Computed values

HfS3 in P21/m was studied in HSE06, where its calculated direct gap E_g^dir equals 2.02 eV. In experiments on HfS3 (monoclinic ZrSe3-type, P21/m), the smallest direct gap is 2.3 eV (nanostructure, UV-vis-NIR absorption).

Within HSE06, LiAg(SO4)2 in P21/c is found to have a calculated direct gap E_g^dir of 2.11 eV.

LiSrLaI6 in P-31c, no. 163 was studied in r2SCAN, where its formation energy equals -1.71 eV/atom.

Ni2Zn3 in I4/mmm, no. 139 was studied in phonons alone in PBEsol, at 300 K, where its electronic mean free path ℓ at T = 300 K equals 18.8 nm.

Within HSE06, TlCuHfSe3 in Cmcm, no. 63 is found to have a total magnetic moment per atom of 0.00 Bohr magnetons per atom.

Cu2TeI in P4mm was studied in r2SCAN+rVV10, where its calculated energy band gap equals 0.00 eV.

Ba2HfSe4 in I4/mmm (start: r²SCAN) was studied in GW (G0W0 from r2SCAN), where its calculated energy band gap equals 1.63 eV.

Within r2SCAN, Ba4Sb2O in I4mm, no. 107 is found to have a m_h* along the heaviest direction of 2.83 m₀, a vertical energy spacing from the valence band edge to the next band below of 0.00 eV, a closest approach in energy of the next band to the lowest conduction band in the vicinity of the CBM of 0.30 eV, a smallest energy separation to the next band among states near the valence band maximum of 0.00 eV, an energy of the lowest opposite-spin conduction state above the conduction band minimum of 0.00 eV and an energy separation between the VBM and the opposite-spin valence band edge of 0.00 eV.

Within r2SCAN, Na2TlLuO4 in P2/c, no. 13 is found to have a G of 52 GPa and a Young's modulus of 129 GPa.

Within r2SCAN+rVV10, BiSnTe4 in P-3m1, no. 164 is found to have a total magnetic moment per atom of 0.00 Bohr magnetons per atom.

Within r2SCAN, Nd14Ti15O39S12 in Cmm2 is found to have a formation energy of -3.21 eV/atom.

ilmenite KSbO3 was studied in r2SCAN, where its volume per atom equals 15.4 Å3/atom. As measured, it has a volume of 15.11 Å³/atom (diffraction).

Within r2SCAN, TaO(PO4) in P4/n is found to have an electronic part of the relative permittivity (ε_el) of 3.72, a lowest optical phonon frequency of 47 1/cm, a maximum zone-center phonon frequency with LO-TO splitting of 1238 1/cm, a largest principal refractive index of 1.96 and a max. principal BEC of Ta of 7.24 e.

1T'-TaTe2 was studied in optB86b-vdW, where its formation energy equals -0.35 eV/atom.

BiGa2Se4 in P4/nnc, no. 126 was studied in r2SCAN, where its electronic part of the relative permittivity (ε_el) equals 8.00.

Hg4TaCl6 in Ama2, no. 40 was studied in r2SCAN+rVV10, where its spectral width of the transparent region above the lowest plasmon frequency equals 0.00 eV, its spectral bandwidth of optical hyperbolicity equals 1.78 eV, its C*_ab equals 11, its CIELAB lightness equals 57, its CIE a* equals 11 and its b* color value (+ yellow, − blue) equals 3.